Calculated properties

As measured, AgZnPS4 (Pna21) has a band gap of 2.76 eV (powder, optical gap). With DFT-r2SCAN, we obtain for tetragonal AgZnPS4 (I-4, no. 82) a r2SCAN gap without the coupling of 2.79 eV.
Calculations on monoclinic AcZnTaO5 (C2/c, no. 15) with DFT-r2SCAN yield a r2SCAN gap without the coupling of 4.01 eV.
With DFT-r2SCAN, we obtain for trigonal BaZnSbH (P3m1, no. 156) a r2SCAN gap without the coupling of 1.35 eV.
Calculations on triclinic Cs2NaIF6 (P-1, no. 2) with DFT-r2SCAN yield a r2SCAN gap without the coupling of 3.75 eV.
Calculations on Ba2TeO5 (C2/c) with DFT-r2SCAN yield a r2SCAN gap without the coupling of 3.28 eV.
Calculations on monoclinic LaPtO3 (C2/m, no. 12) with DFT-r2SCAN yield a r2SCAN gap without the coupling of 1.19 eV.
With DFT-r2SCAN, we obtain for C6H10N2S2 (C2/c) a r2SCAN gap without the coupling of 1.91 eV.
With DFT-r2SCAN, we obtain for triclinic C28H18N4O8Zn2 (P-1, no. 2) a r2SCAN gap without the coupling of 3.23 eV.
With DFT-r2SCAN, we obtain for C22H32NiO4P2S4 (P-1) a r2SCAN gap without the coupling of 1.75 eV.
Experiment gives AgGaSiSe4 (orthorhombic) a band gap of 2.63 eV. Calculations on tetragonal AgGaSiSe4 (I-4, no. 82) with DFT-r2SCAN yield a r2SCAN gap without the coupling of 2.07 eV.
With DFT-r2SCAN, we obtain for AgSnSbSe3 (P21/m) a r2SCAN gap without the coupling of 0.69 eV.
When TeO3 (R-3c) is measured, the optical gap is 3.1 eV (at an unstated temperature, by diffuse reflectance). With DFT-r2SCAN, we obtain for monoclinic TeO3 (C2/m, no. 12) a r2SCAN gap without the coupling of 2.85 eV.